An ultrathin sheet of Bi2Sb3GaTe9 (Cm, #8) (1 layer) was studied in HSE06+D3(BJ), where its theoretical direct gap Eg,dir equals 0.895 eV.

Within r2SCAN meta-GGA, a (11-20)-oriented TaAlN2 surface (P3m1, #156) (6.2 Å film) is found to have a theoretical direct gap Eg,dir of 0.715 eV.

An ultrathin sheet of ordered Hf0.5Zr0.5S1.5Se0.5 (C2/m, #12) (1 layer) was studied in HSEsol, where its theoretical direct gap Eg,dir equals 1.636 eV and its hole effective mass mh* harmonically averaged over directions equals 0.236 mₑ.

The (100) surface of Cd3Zn2S2Te3 (Imm2) (6.4 Å film) was studied in HSE06 hybrid DFT, where its theoretical direct gap Eg,dir equals 1.802 eV.

MgBe2Zn2S5 (R3m, #160) was studied in r2SCAN+D3(BJ), where its theoretical direct gap Eg,dir equals 3.365 eV.

The (010) surface of Cd4ZnSeTe4 (Cm) (6.7 Å film) was studied in r2SCAN meta-GGA, where its theoretical direct gap Eg,dir equals 1.942 eV.

perovskite BiRhO3 was studied in DFT (PBEsol), where its theoretical direct gap Eg,dir equals 0.505 eV.

a (010)-oriented SrSn2Te3 surface (C2/m, #12) (20.5 Å film) was studied in HSE06 hybrid DFT, where its theoretical direct gap Eg,dir equals 0.441 eV.

RbSbTe2 (R3m) was studied in HSE06 hybrid DFT, where its theoretical direct gap Eg,dir equals 1.704 eV and its hole effective mass mh* harmonically averaged over directions equals 0.887 mₑ.

Within HSE06 hybrid DFT, ordered Cd0.25Zn0.75S0.75Se0.25 (Cm, #8) is found to have a theoretical direct gap Eg,dir of 2.622 eV.

SrAc2S2H4 (I4/mmm, #139) was studied in HSE06 hybrid DFT, where its theoretical direct gap Eg,dir equals 2.833 eV.

K2PbSn2Se4 (C2/m) was studied in HSE06 hybrid DFT, where its theoretical direct gap Eg,dir equals 1.240 eV.

SrMg5P4 (P-3m1, #164) was studied in HLE16, where its theoretical direct gap Eg,dir equals 2.478 eV.

Within DFT (PBEsol), the (100) surface of MgZnO2 (P4/nmm) (7.5 Å film) is found to have a theoretical direct gap Eg,dir of 0.613 eV. In the lab, MgZnO2 (alloy, P63mc) shows a band gap of 4.5 eV (film).

A (010) surface slab of Ca2PbSnO6 (about 12 Å thick (on the ordered crystal's own axes), with Se for the outermost O) was studied in HSE12, where its theoretical direct gap Eg,dir equals 2.072 eV.

Within HSE06 hybrid DFT, a (010)-oriented BiSb3Se6 surface (P21/m, #11) (8.0 Å film) is found to have a theoretical direct gap Eg,dir of 1.695 eV.

Within HSE06 hybrid DFT, a (101)-oriented Cs2RuO2Cl4 surface (I4/mmm, #139) (11.6 Å film) is found to have a theoretical direct gap Eg,dir of 3.244 eV.

a (10-10)-oriented Na3Ba3AsSb2 surface (P-62m, #189) (7.2 Å film) was studied in HSE06 hybrid DFT, where its theoretical direct gap Eg,dir equals 0.735 eV.

Within vdW-DF3-opt1, Ba3Y2O6 (I4/mmm, #139) is found to have a theoretical direct gap Eg,dir of 2.561 eV.

a (11-20)-oriented InGaNAs surface (P3m1, #156) (5.6 Å film) was studied in DFT (PBEsol), where its theoretical direct gap Eg,dir equals 0.773 eV.

BaSnO3 (C2/c, #15) was studied in BLYP, where its theoretical direct gap Eg,dir equals 2.624 eV. Experimentally, BaSnO3 (cubic perovskite, Pm-3m) has a smallest direct gap of 3.57 eV (single crystal, 300 K, STEM-EELS).

Within HISS+SOC, ScSbSeTe2 (C2/m) is found to have a theoretical direct gap Eg,dir of 1.567 eV and a hole effective mass mh* harmonically averaged over directions of 0.404 mₑ.

Within HSE06 hybrid DFT, CuGe2As3 (Cc, #9) is found to have a theoretical direct gap Eg,dir of 0.161 eV.

Hf3S2Se2Te2 (C2) was studied in HSE12s, where its theoretical direct gap Eg,dir equals 1.495 eV.